DFT results

When Zr2Se (P63/mmc, hexagonal) (+1% biaxial strain in the (11-20) plane) is calculated with DFT-HSE06, the electronic density of states near the Fermi level (within about 0.2 eV) is 0.421 states/eV per atom, the strain energy is 2.695 meV/atom and the average in-plane normal stress (+ tensile, − compressive) is 2.155 GPa. We ran DFT-HSE06 on LaGaOSe2 (Pca21) and found that its theoretical E_gap is 2.6 eV. When B4P3Sb (P3m1, trigonal) (-0.5% uniaxial strain along [1-100]) is calculated with GFN1-xTB (tight binding) (remark: without LO-TO splitting), the top zone-centre optical mode is 785 cm^-1. When InAlPAs (Pmm2, orthorhombic) (+1% biaxial strain in the (001) plane) is calculated with PET-OMAD-S (machine-learned potential), the cell volume per atom is 24 Å3/atom. When Bi3SbSe2Te4 (R3m) (-1.5% uniaxial strain along [1-100]) is calculated with r2SCAN+D3(BJ), the strain averaged over the two transverse directions is 0.517 %. We ran PET-OMat-S (machine-learned potential) on MgZnSe2 (P-4m2) (+0.75% biaxial strain in the (001) plane) and found that its cell volume per atom is 25 Å3/atom. When Sr2Pd (I4/mmm, tetragonal) is calculated with DFT-r2SCAN, the heat of formation is -0.4 eV atom⁻¹. When Zr3RhPd2Al3 (P-62m, hexagonal) is calculated with SevenNet-0 (machine-learned potential) (remark: doubtful: it relaxed to a cell whose proportions differ from the given one's by over 8%), the cell volume per atom is 18 Å3/atom. We ran DFT-HSE06 on Li4AgAu3S4 (C2/m, monoclinic) and found that its cell volume per atom is 19 Å3/atom. We ran DFT (LDA) on Sn3S2Se2Te2 (P3m1, trigonal) and found that its electronic density of states near the Fermi level (within about 0.2 eV) is 0.324 states/eV per atom. We ran HSE06+D3(BJ) on Ca2CdI6 (C2/m) and found that its conduction-band effective mass is 0.34 m0. When RuAl7 (Cmmm) is calculated with PET-MAD-S 1.6 (machine-learned potential), the VRH shear modulus G is 55.48 GPa, the Hill-averaged Young's modulus is 140.7 GPa, the νH is 0.268, the longitudinal wave velocity of the polycrystalline aggregate is 6.573 km/s, the polycrystalline shear wave velocity is 3.701 km/s and the Debye temperature ΘD from the average sound velocity is 498.6 K. We ran rev-vdW-DF2 on Ta2CO (P4/mmm, tetragonal) and found that its cell volume per atom is 11 Å3/atom. We ran DFT-HSE06 on cubic SnO2 (Pa-3, cubic) (+0.5% uniaxial strain along [111]) and found that its theoretical E_gap is 2.6 eV. In experiments on unstrained SnO2 (P42/mnm), the band gap is 3.59 eV. When CaY3Au4Li4 (Cm) is calculated with r2SCAN+SOC, the cell volume per atom is 21 Å3/atom. When CsRb3K2As2 (P3m1) (at 2 GPa) is calculated with BEEF-vdW, the cell volume per atom is 39 Å3/atom.